Simulation summary

DFT (PBEsol) predicts that WO3 (P-421m) has a lattice parameter a of 7.572 Å and a c of 3.878 Å. rVV10 predicts that monoclinic Ge4SSe2Te (Pm) has a lattice parameter a of 4.570 Å, a unit-cell edge length b of 3.977 Å and a c of 11.35 Å. Measurements on FeLiP (P4/nmm) find a = 3.692, c = 6.031 Å (powder X-ray diffraction). r2SCAN meta-GGA gives tetragonal FeLiP (P4/nmm) a lattice parameter a of 3.672 Å and a c of 5.837 Å. r2SCAN meta-GGA predicts that rhombohedral CdHgTe2 (R3m) has a lattice parameter a of 4.647 Å, a c of 22.72 Å, a volumetric mass density of 6.661 g/cm^3, an average nearest-neighbor distance ⟨d_NN⟩ of 2.842 Å and a minimum atomic pair distance r_min of 2.839 Å. DFT (PBE) predicts that Cd incorporated on the Na sublattice in orthorhombic KNaSe (Pnma) (25% Cd doping) has a lattice parameter a of 8.138 Å, a unit-cell edge length b of 4.967 Å, a c of 8.743 Å, an average distance from the dopant site to its 4 nearest neighbors of 2.970 Å and a relative change in volume per atom of 2.208 %. Experimentally, O2Si (P42/mnm) has a = 4.18 Å (stishovite, 296 K, X-ray diffraction). DFT (PBEsol) predicts that rutile-type O2Si has a lattice parameter a of 4.194 Å and a c of 2.683 Å. PBE+D3(BJ) gives trigonal MoS2Se2W (P3m1) (at a (0001) biaxial strain of -1.5%) a lattice parameter a of 3.165 Å and a c of 12.48 Å. r2SCAN meta-GGA predicts that Al incorporated on the Si sublattice (site 4 of 6) in monoclinic HfSi8Ti2Zr (C2) (1 out of 24) has a lattice parameter a of 3.612 Å, a unit-cell edge length b of 14.16 Å, a c of 7.225 Å, an average distance from the dopant site to its 8 nearest neighbors of 2.677 Å and a relative change in volume per atom of 0.354 %. DFT (PBEsol) predicts that Cd3HgZnTe5 (Cm) has a lattice parameter a of 15.01 Å, a unit-cell edge length b of 4.528 Å, a c of 11.10 Å, a volumetric mass density of 6.271 g/cm^3, an average nearest-neighbor distance ⟨d_NN⟩ of 2.738 Å and a conventional unit-cell parameter β of 119.4 degrees. r2SCAN meta-GGA gives N incorporated on the C sublattice (site 1 of 6) in trigonal C2NbSi (P3m1) (5.56% N doping) a lattice parameter a of 3.205 Å, a c of 16.43 Å, an average distance from the dopant site to its 4 nearest neighbors of 2.020 Å and a relative change in volume per atom of -0.292 %. r2SCAN meta-GGA gives Ba substituting for Cs in vacancy-ordered double perovskite Cs2SnCl6 (Fm-3m) (12.5% Ba) a lattice parameter a of 10.36 Å, an average distance from the dopant site to its 12 nearest neighbors of 3.484 Å and a relative change in volume per atom of -3.030 %. DFT (PBEsol) predicts that hexagonal Bi3Pt2 (P63/mmc) has a lattice parameter a of 4.640 Å and a c of 13.12 Å. DFT (PBE) gives tetragonal HfKLiN2 (P-4m2) a lattice parameter a of 3.774 Å, a c of 6.193 Å, a volumetric mass density of 4.755 g/cm^3, an average nearest-neighbor distance ⟨d_NN⟩ of 2.252 Å and an average distance d_avg from Hf to the 4 nearest atoms of 2.091 Å. In the lab, CuZn (Pm-3m) shows a = 2.959 Å (quoted from ICSD). DFT (PBE) predicts that beta-brass (CuZn) (Pm-3m) has a lattice parameter a of 2.958 Å. DFT (PBEsol) predicts that Sn incorporated on the Ge sublattice in tetragonal GeSiW (P4/mmm) (1 out of 8) has a lattice parameter a of 3.275 Å, a c of 8.081 Å, an average distance from the dopant site to its 10 nearest neighbors of 2.740 Å and a relative change in volume per atom of 1.914 %. DFT (PBEsol) gives Mg incorporated on the Ga sublattice (next to 4 Sb) in orthorhombic Ga4In2P3Sb3 (Pmm2) (1 out of 8) a lattice parameter a of 4.042 Å, a unit-cell edge length b of 13.01 Å, a c of 5.871 Å, an average distance from the dopant site to its 4 nearest neighbors of 2.714 Å and a relative change in volume per atom of -0.022 %.